First-principles data

Calculations on As-site Ge (site 3 of 4) in InAl₄PAs₄ [R3m, no. 160] (1 in every 16 substituted) with DSH (remark: doubtful: the k-mesh, or the interpolation on it, may be too coarse) yield a computed widest band gap in the vicinity of the Fermi level of 1.227 eV, a total spin magnetic moment of the cell of 0.000 μB and a maximum atom-resolved spin moment of 0.000 μB. With r2SCANh, we obtain for Cu-site Al in CuPbF₆ [P1̄, no. 2] (1 in every 4 substituted) (remark: doubtful) a computed widest band gap in the vicinity of the Fermi level of 1.106 eV and a computed highest occupied to lowest unoccupied eigenvalue gap of 1.106 eV. With hybrid DFT (HSE06), we obtain for a two-dimensional structure of ordered WS₁.₅Te₀.₅ a computed widest band gap in the vicinity of the Fermi level of 2.105 eV and a computed highest occupied to lowest unoccupied eigenvalue gap of 2.105 eV. With DD-r2SCANH, we obtain for CuGaCl₂I₂ [P1, no. 1] a computed widest band gap in the vicinity of the Fermi level of 4.962 eV and a computed highest occupied to lowest unoccupied eigenvalue gap of 4.962 eV. With PBEsol+U, we obtain for Cd-site Ir in CdCN₂ [R3̄m, no. 166] (1 in every 8 substituted) a computed widest band gap in the vicinity of the Fermi level of 1.290 eV and a computed highest occupied to lowest unoccupied eigenvalue gap of 0.000 eV. With DFT (r2SCAN), we obtain for a neutral O-site vacancy (3-fold site) in LaBi₂AlO₆ [R3, no. 146] (30-atom supercell) a computed widest band gap in the vicinity of the Fermi level of 1.209 eV and a computed highest occupied to lowest unoccupied eigenvalue gap of 0.724 eV. Calculations on P-site Sn in BaThP₂O₈ [C2/c, no. 15] (1 in every 8 substituted) with LC-ωPBE (remark: doubtful) yield a computed widest band gap in the vicinity of the Fermi level of 8.271 eV. Calculations on neutral H at an interstitial site in ScGaAlN₃ [Cmc2₁, no. 36] (24-atom supercell) with DFT-LDA yield a computed widest band gap in the vicinity of the Fermi level of 2.357 eV and a computed highest occupied to lowest unoccupied eigenvalue gap of 0.000 eV. With hybrid DFT (HSE06), we obtain for neutral H at an interstitial site in InGa₃P₃As [Amm2, no. 38] (32-atom supercell) a computed widest band gap in the vicinity of the Fermi level of 1.545 eV and a computed highest occupied to lowest unoccupied eigenvalue gap of 0.000 eV. Calculations on a neutral Sb-site vacancy (site 2 of 3) in InSb₃S₂Te₄ [P1, no. 1] (30-atom supercell) with HSE06+D3(BJ) yield a computed widest band gap in the vicinity of the Fermi level of 0.503 eV and a computed highest occupied to lowest unoccupied eigenvalue gap of 0.000 eV. With DD-PBE0, we obtain for neutral Se on the S site (site 1 of 2) in Cd₈S₃Se₃Te₂ [Pm, no. 6] (32-atom supercell) a computed widest band gap in the vicinity of the Fermi level of 1.327 eV and a computed highest occupied to lowest unoccupied eigenvalue gap of 1.327 eV. Calculations on Sr2AlBiO6 [P21/c] with hybrid DFT (HSE06) yield a computed widest band gap in the vicinity of the Fermi level of 2.780 eV and a computed highest occupied to lowest unoccupied eigenvalue gap of 2.569 eV. Calculations on a neutral Te-on-S antisite in Pb6S2Se3Te [P-3m1] (48-atom cell) with hybrid DFT (HSE06) yield a computed widest band gap in the vicinity of the Fermi level of 0.775 eV and a computed highest occupied to lowest unoccupied eigenvalue gap of 0.775 eV. Calculations on As substituting for O in ZrSiO4 [I41/amd] (1 in 32) with DD-RSH-CAM yield a computed widest band gap in the vicinity of the Fermi level of 3.215 eV, a computed highest occupied to lowest unoccupied eigenvalue gap of 3.215 eV, a total spin magnetic moment of the cell of 1 μB and a maximum atom-resolved spin moment of 0.341 μB. As measured, undoped ZrSiO4 (I41/amd) has a band gap of 7.1 eV (estimate from synchrotron-excited luminescence spectra). With hybrid DFT (HSE06), we obtain for Cs-site Sr in Cs₂Li₂HfSe₄ [C222, no. 21] (1 in every 8 substituted) a computed widest band gap in the vicinity of the Fermi level of 2.920 eV, a computed highest occupied to lowest unoccupied eigenvalue gap of 0.270 eV, a total spin magnetic moment of the cell of 1 μB and a maximum atom-resolved spin moment of 0.143 μB. With DFT (PBEsol), we obtain for a neutral Cu interstitial in ScMnF5 [C2/c] (28-atom cell) a computed widest band gap in the vicinity of the Fermi level of 1.090 eV and a computed highest occupied to lowest unoccupied eigenvalue gap of 1.090 eV. Calculations on neutral Cu at an interstitial site in MgCdZn₅O₇ [R3m, no. 160] (42-atom supercell) with hybrid DFT (HSE06) yield a computed widest band gap in the vicinity of the Fermi level of 0.926 eV and a computed highest occupied to lowest unoccupied eigenvalue gap of 0.000 eV. With r2SCAN0, we obtain for YbCrO3 [Pnma] a computed widest band gap in the vicinity of the Fermi level of 5.679 eV, a computed highest occupied to lowest unoccupied eigenvalue gap of 5.679 eV and a maximum atom-resolved spin moment of 2.439 μB. In experiments on it, the ordered moment is 2.8 μB (for Cr, 4.2 K). Calculations on O-site S (4-fold site) in Ca₂ZnO₃ [Cmc2₁, no. 36] (1 in every 24 substituted) with DD-PBE0 yield a computed widest band gap in the vicinity of the Fermi level of 4.585 eV and a computed highest occupied to lowest unoccupied eigenvalue gap of 4.585 eV. Calculations on Mg-site Be in MgCd₂ZnTe₄ [Pmm2, no. 25] (1 in every 4 substituted) with DFT (r2SCAN) yield a computed widest band gap in the vicinity of the Fermi level of 1.686 eV and a computed highest occupied to lowest unoccupied eigenvalue gap of 1.686 eV. Calculations on Hf-site Sn in baddeleyite-type HfO₂ (1 in every 8 substituted) with DFT (r2SCAN) yield a computed widest band gap in the vicinity of the Fermi level of 4.206 eV and a computed highest occupied to lowest unoccupied eigenvalue gap of 4.206 eV. In experiments on undoped HfO2 (monoclinic, P21/c), the band gap is 6.0 eV (approximate). With mBEEF, we obtain for 8H-SiC a computed widest band gap in the vicinity of the Fermi level of 2.239 eV and a computed highest occupied to lowest unoccupied eigenvalue gap of 2.239 eV. Measurements on it find a band gap of 2.8 eV (8-layer polytype, optical). Calculations on I substituting for Te in W3MoSe6Te2 [Cm] (1 in 4) with hybrid DFT (HSE06) yield a computed widest band gap in the vicinity of the Fermi level of 1.234 eV and a computed highest occupied to lowest unoccupied eigenvalue gap of 0.000 eV. Calculations on LiCaUF₈ [I4̄, no. 82] with DFT (PBEsol) yield a computed widest band gap in the vicinity of the Fermi level of 3.165 eV and a computed highest occupied to lowest unoccupied eigenvalue gap of 0.272 eV.